pyrite-type NiAs2 (Pa-3): theory against experiment

Lattice constant a
- calculated, PBEsol: 5.711 Å
- calculated, PBE: 5.796 Å
- calculated, LDA: 5.663 Å
- calculated, r2SCAN: 5.748 Å
- experiment: 5.763 Å (pyrite, 298 K)

Density
- calculated, r2SCAN: 7.29 g/cm³
- calculated, PBE: 7.113 g/cm³
- calculated, LDA: 7.628 g/cm³
- calculated, PBEsol: 7.436 g/cm³
- experiment: 7.24 g/cm³ (pyrite, 298 K)

Volume
- calculated, SevenNet-0 (machine-learned potential): 16.19 Å³/atom
- calculated, LDA: 15.11 Å³/atom
- calculated, MACE-MPA-0 (machine-learned potential): 15.99 Å³/atom
- calculated, PET-OMat-S (machine-learned potential): 16.17 Å³/atom
- calculated, PBE: 16.23 Å³/atom
- calculated, PET-OMAD-S (machine-learned potential): 15.59 Å³/atom
- calculated, PW91: 16.3 Å³/atom
- calculated, PBEsol: 15.52 Å³/atom
- calculated, SevenNet-l3i5 (machine-learned potential): 16.16 Å³/atom
- calculated, r2SCAN: 15.84 Å³/atom
- experiment: 16.01 Å³/atom (diffraction)